Computed values

crednerite (MnCuO₂) by r2SCAN+U+rVV10 -> B0 134 GPa; vs experiment: bulk modulus 116 GPa (monoclinic distorted delafossite, powder, synchrotron XRD in diamond anvil cell)
monoclinic AlMgSr₂N₃ (space group P2₁/c) by DFT-r2SCAN -> calculated density 4.30 g/cm^3, decomposition energy (negative if stable) 45 meV atom⁻¹, energy of cohesion 4.37 eV/atom
hexagonal Nb₂TaC₃ (space group P6₃/mmc), no spin by DFT-r2SCAN -> B0 320 GPa
orthorhombic GaW (space group Pbcm) by DFT-r2SCAN -> mean atomic volume 17.6 Å³ per atom
monoclinic Bi₃Pd₅Sc₂ (space group C2/c) by r2SCAN+rVV10 -> mean atomic volume 19.6 Å³ per atom
La2FeTe4 (space group Pbam) by r2SCAN+rVV10 -> formation enthalpy -1.22 eV/atom
monoclinic Zr₂BeO₅ (space group P2₁/c) by DFT-HSE06 -> calculated Eg^dir 5.13 eV
LaTi3O6 (space group Cc) by r2SCAN+U -> calculated density 4.84 g/cm^3, decomposition energy (negative if stable) 140 meV atom⁻¹
cubic AlMn₃C (space group Pm3̄m), double counting: fixed, bands: r2scan, kelvin: 600 by r2SCAN+DMFT at 600 K with a fixed double counting, paramagnetic -> DMFT bandgap Eg in the PM phase 0.0 eV, local magnetic moment at long times in dynamical mean-field theory 1.64 Bohr magnetons, DMFT instantaneous local magnetic moment 2.48 Bohr magnetons
monoclinic Cu₁₁Cr (space group P2/c) by DFT-r2SCAN -> magnetic moment per atom 0.00 μ_B/atom
hexagonal ordered Sc₃Ge₁.₈Si₀.₂ (space group P6₃mc), no spin by DFT-r2SCAN -> calculated density 4.51 g/cm^3, energy of cohesion 4.88 eV/atom, density of states at the Fermi level 0.566 per eV per atom
monoclinic LiSiBO₄ (space group Pc) by evGW0 -> calculated band gap 10.41 eV
monoclinic CrY₂O₆ (space group C2/c) by DFT-r2SCAN -> calculated band gap 2.09 eV
VMnH4 (space group R-3m) by DFT-r2SCAN -> magnetic moment per atom 0.00 μ_B/atom
triclinic VNbF₆ (space group P1̄) by r2SCAN+U -> magnetic moment per atom 0.50 μ_B/atom
orthorhombic NaAgNO₃F (space group P2₁2₁2₁) by DFT-r2SCAN -> B0 25 GPa
MgCdGe2P4 (space group P2221) by DFT-HSE06 -> calculated band gap 2.05 eV
orthorhombic Ni₂Zr₅Th (space group Amm2) by linear response in r2SCAN -> electron-phonon coupling constant λ (r2SCAN) 1.16
monoclinic Ti₈BaO₁₆ (space group C2/c) by r2SCAN+U -> largest local moment 0.55 Bohr magnetons, μ_0M_s 0.00 T, energy advantage of parallel spin alignment over the best alternative arrangement -7 meV per magnetic atom
monoclinic CuLa₃O₄N (space group C2/m) by DFT-r2SCAN -> largest local moment 0.37 Bohr magnetons, μ_0M_s 0.00 T, energy advantage of parallel spin alignment over the best alternative arrangement -46.2 meV per magnetic atom
Mg3Ga2N4 (space group C2/c) by DFT-r2SCAN -> mean atomic volume 11.2 Å³ per atom
monoclinic CrGa₂O₅ (space group C2/c) by r2SCAN+U -> largest local moment 1.74 Bohr magnetons, μ_0M_s 0.00 T, energy advantage of parallel spin alignment over the best alternative arrangement -2 meV per magnetic atom
Zr9C8Sb2 (space group P-6m2), (0001) surface by DFT-r2SCAN -> γ_surf 0.05 J m⁻²
Zn2GeN2 (space group Pm) by DFT-r2SCAN -> mean atomic volume 12.3 Å³ per atom
monoclinic Cu₃BiO₄ (space group P2₁/c) by r2SCAN+rVV10 -> largest local moment 0.52 Bohr magnetons, μ_0M_s 0.00 T, energy advantage of parallel spin alignment over the best alternative arrangement -51 meV per magnetic atom
monoclinic WNbZrN₅ (space group P2₁/c) by DFT-r2SCAN -> calculated density 6.87 g/cm^3
GeWO5 (space group P212121) by r2SCAN+rVV10 -> formation enthalpy -2.03 eV/atom
trigonal InGeSbO₆ (space group P312) by DFT-r2SCAN -> mean atomic volume 11.3 Å³ per atom
orthorhombic CoSi (space group Pnma) by DFT-r2SCAN -> calculated band gap 0.11 eV
T2-Al₂MgC₂, (011̄1)-oriented surface by DFT-r2SCAN -> γ_surf 1.60 J m⁻²
tetragonal Li₁₃Mn₄P₇O₁₂ (space group I4̄2m) by DFT-HSE06 -> formation enthalpy -1.90 eV/atom
orthorhombic Sn₂BaAsN (space group Pna2₁) by r2SCAN+rVV10 -> magnetic moment per atom 0.00 μ_B/atom